Simulation summary

According to PBE, a (110) film of LiZnN (about 10 Å thick) has an electron affinity χ of 3.20 eV. According to PET-OMAD-S (machine-learned potential), the (10-10) surface of wurtzite GaAs (P63mc) (13.9 Å film) has a γ$_{surf}$ of 0.57 J/m^2. In the lab, GaAs (F-43m) shows a surface energy of 0.76 J/m² (single crystal, (110) face, double cantilever beam). At the PBE level, alpha-lead fluoride shows a V/N of 16.9 Å³ per atom. Experimentally, PbF2 (Pnma) has a volume of 15.91 Å³/atom (diffraction). According to PBEsol, GeCSi$_6$(0 1 0) (Cm) (9.1 Å thick layer) has a DOS within ~0.2 eV of E$_F$ of 0.278 states/eV per atom.